Zr6RuIn (R-3) by r2SCAN meta-GGA → imaginary dielectric function ε2 (interband only) at 0.5 eV 77, imaginary dielectric function ε2 (interband only) at 0.75 eV 65, imaginary dielectric function ε2 (interband only) at 1 eV 50, imaginary dielectric function ε2 (interband only) at 1.25 eV 34, imaginary dielectric function ε2 (interband only) at 1.5 eV 28, imaginary dielectric function ε2 (interband only) at 2 eV 24
LiCa2LaTe4 (P2/m) by r2SCAN+rVV10 → number of electrons in occupied 5d states per La atom 1.9, number of electrons in occupied 4f states per La atom 0.2, lanthanum 4f band centre (filled states only, valence band top at zero) -1.13 eV, number of electrons in occupied 5s states per Te atom 1.8, tellurium 5s band centre (filled states only, valence band top at zero) -10.05 eV, number of electrons in occupied 5p states per Te atom 5.1
PdAu6Zn (I4/mmm) by r2SCAN meta-GGA → Re(ε) at 633 nm -7.1, imaginary part of the dielectric function at 633 nm 10
YAu2ZnAl2 (P-3m1) by r2SCAN meta-GGA → EFG tensor eigenvalue Vzz for Y -1.81 ×10²¹ V/m², ηQ(Y) 0.00, EFG tensor eigenvalue Vzz for Zn -0.73 ×10²¹ V/m², ηQ(Zn) 0.00, Zn quadrupolar coupling constant CQ (absolute value) 2.15 MHz, highest NQR transition frequency for Zn 0.645 MHz
CrFe2Zn (Cmm2) by r2SCAN meta-GGA → lightness (L*) 81, a* 0.00, CIELAB yellow-blue coordinate b* 3, CIELAB chroma C* 3
rutile palladium(IV) oxide by r2SCAN meta-GGA → theoretical density 7.16 g/cm³; vs experimental value: density = 7.44 g/cm³ (rutile, powder, pycnometric)
Nb3Se4S2 (P3m1) by r2SCAN+rVV10 → number of electrons in occupied 4d states per Nb atom 4.0, number of electrons in occupied 4p states per Se atom 4.3, DOS-weighted average of E − EF over occupied Se 4p states -2.92 eV, number of electrons in occupied 3p states per S atom 4.4, DOS-weighted average of E − EF over occupied S 3p states -3.19 eV
TiIrGe (P-6m2) by r2SCAN meta-GGA (remark: metallic, and in good metals electrons carry most of the heat) → bulk-to-shear modulus ratio 2.51, vl 5.24 km s⁻¹, shear-wave speed cs 2.67 km s⁻¹, average sound velocity 2.99 km s⁻¹, Debye temperature θD 361 K, lower limit of lattice thermal conductivity 0.97 W/m-K; vs experimental value: TiIrGe (Pnma): Debye temperature = 399 K (polycrystal, calorimetric, T^3 term of low-temperature specific heat)
Y3AlVS7 (P63) by r2SCAN shifted to the HSE06 gap → computed E_onset − Eg 0.42 eV, photon energy at which the direct absorption coefficient reaches 10 μm⁻¹ 3.01 eV, coefficient of direct absorption for 589 nm light 0.00 per μm, maximum theoretical PV efficiency for a 0.5-micrometer-thick absorber (direct absorption only) 7.5 %
Cs5SbSe4Br2 (Amm2) by r2SCAN+rVV10 → ⟨V_Bader⟩(Cs) 40.0 Å3, ⟨V_Bader⟩(Sb) 22.5 Å3, ⟨V_Bader⟩(Se) 44.4 Å3, ⟨V_Bader⟩(Br) 45.6 Å3
Nb2RuIr5 (Pbam) by r2SCAN meta-GGA → average Nb Bader charge 1.62 e, average Ru Bader charge -0.15 e, average Ir Bader charge -0.62 e
Ca2LaIr (Cmcm) by r2SCAN+rVV10 → resistivity–mean free path product along the worst axis 56.8 ×10⁻¹⁶ Ω m²
Rb3PuSb2Te6 (C2/m) by r2SCAN+rVV10 → computed VBM–CBM gap 0.92 eV
LiHI3 (P-1) by r2SCAN+rVV10 shifted to the HSE06 gap → computed E_onset − Eg 0.27 eV, photon energy at which the direct absorption coefficient reaches 10 μm⁻¹ 2.90 eV, coefficient of direct absorption for 589 nm light 0.00 per μm, maximum theoretical PV efficiency for a 0.5-micrometer-thick absorber (direct absorption only) 7.0 %
Rb3Fe(PO4)2 (C2/m) by r2SCAN+U → hole effective mass mh* at 19° from the (001) normal 4.1 m_0, effective mass of holes in the b direction 5.2 m_0, hole effective mass mh* at 19° from [100] 10 m_0
C4H2KN3O (P21/c) by r2SCAN+rVV10 shifted to the HSE06 gap → static refractive index n(0) 1.69, electronic part of the relative permittivity (εel) 2.84, real part of the complex refractive index at 589 nm 1.72, Δn (long-wavelength limit) 0.349, Δn(589 nm) 0.378, Abbe coefficient 29